First-principles data

compound, symmetry, system, experimental value, theory, result
CoSbO₄, "I4̄m2, no. 119", -, -, LDA, calculated bandgap 0.0 eV
WV₃Se₆Te₂, "P3m1, no. 156", -, -, rev-vdW-DF2, net spin moment 0.2 μB per atom
delta-niobium mononitride, -, 9 GPa, NbN (Fm-3m): bulk modulus 319 GPa (on a polycrystal), GGA-PBE, incompressibility 349 GPa
MgReN₂, "P6₃/mmc, no. 194", -, -, PET-MAD-S 1.6 (machine-learned potential), "elastic stiffness coefficient c44 174.6 GPa; ν (Hill average) 0.220; speed of sound (longitudinal, polycrystalline) 6.304 km s⁻¹; aggregate shear-wave velocity VS 3.779 km s⁻¹; elastic Debye temperature θD 588.3 K"
InGaAlSb₃, "Cm, no. 8", "ordered, space group Cm, 57% unlike pairs", -, r²SCAN, calculated bandgap 0.5 eV
VWO5, Amm2, -, -, LDA, atomic volume 12 Å³ per atom
Ti₃VSi₈, "C222, no. 21", +1% biaxial strain parallel to (001), -, GGA-PBEsol, atomic volume 14 Å³ per atom
Ga₂AlSb₃, "P3m1, no. 156", -, -, GGA-PBE, formation energy per atom -0.2 eV/atom
Be, P63/mmc, +1.6% biaxial strain in the (0001) plane, unstrained Be (P63/mmc): volume 8.11 Å³/atom (diffraction), revPBE, atomic volume 8 Å³ per atom
TiMoCo₄, "P6̄m2, no. 187", "[0001], [11̄00] shear strain component = +2.4%", -, GGA-PBE, net spin moment 0.4 μB per atom
TiNbSi4, F222, +1% biaxial strain in the (100) plane, -, GGA-PBEsol, atomic volume 14 Å³ per atom
Al₂CTe, "R3m, no. 160", -, -, SevenNet-l3i5 (machine-learned potential), formation energy per atom -0.1 eV/atom
LaY, "R3̄m, no. 166", -, -, GGA-PBE, electronic DOS in a window of about ±0.2 eV centered on the Fermi energy 1.285 states/eV per atom; avg. Fermi velocity vF 3.294 10⁵ m/s
FeRu, "P4/mmm, no. 123", -1% [100] uniaxial strain, -, SevenNet-l3i5 (machine-learned potential), strain energy per atom 0.845 meV per atom; longitudinal stress in uniaxial tension (+) or compression (−) -2.363 GPa
Hf2ZrS6, -, sheet, -, GGA-PBE, calculated bandgap 1.2 eV
NaLiNi₂O₄, "C2/m, no. 12", -2% biaxial strain parallel to (001), -, GGA-PBE, atomic volume 9 Å³ per atom